Calculated properties

When Co2WAl3 in P-4m2 is calculated with hybrid DFT (HSE06) (remark: doubtful: it includes the strain energy of another functional's geometry), the formation energy per atom is 0.11 eV per atom. When Ca2HgO2I2 in C2/m is calculated with DFT-LDA, the formation energy per atom is -2.19 eV per atom. We ran r²SCAN+D4 on MgCdHgSe3 in C2221 (remark: doubtful: it includes the strain energy of another functional's geometry) and found that its formation energy per atom is -0.81 eV per atom. We ran PET-OMat-S (machine-learned potential) on MgBeZn2S4 in I-42m and found that its formation energy per atom is -1.01 eV per atom. We ran SevenNet-0 (machine-learned potential) on UCo2Ni2In in C2221 and found that its formation energy per atom is -0.17 eV per atom. We ran PBEsol+D3 on ZnBi2Te in R3m and found that its formation energy per atom is -0.06 eV per atom. When Hf5ZrS3 in R3 is calculated with DFT-LDA, the formation energy per atom is -1.24 eV per atom. When LaSb in P4/mmm is calculated with SCAN+rVV10, the formation energy per atom is -1.17 eV per atom. When LaSb (Fm-3m) is measured, the formation enthalpy is -261.1 kJ/mol, or -1.353 eV/atom (300 K, direct-reaction isoperibol calorimetry). We ran DFT (PBEsol) on LiVPtCd in F-43m and found that its formation energy per atom is -0.21 eV per atom. When K2ZnSe2 in Ibam is calculated with DFT (r2SCAN), the formation energy per atom is -1.23 eV per atom. We ran DFT (r2SCAN) on Ga5B3N7As in P3m1 (remark: doubtful: it includes the strain energy of another functional's geometry) and found that its formation energy per atom is -0.40 eV per atom. When TaLi5Zn4 in P4/mmm is calculated with hybrid DFT (HSE06), the formation energy per atom is 0.04 eV per atom. When LaRhGa4Si2 in P4/mmm is calculated with DFT (r2SCAN), the formation energy per atom is -0.54 eV per atom. When Ca4SnTe5 in I4/mmm is calculated with DFT (r2SCAN), the formation energy per atom is -1.58 eV per atom. When Mg2Pt2ZnIn in P-4m2 is calculated with DFT-LDA, the formation energy per atom is -0.52 eV per atom. We ran MS0 on Ti3Nb3Pd2 in R32 and found that its formation energy per atom is -0.36 eV per atom.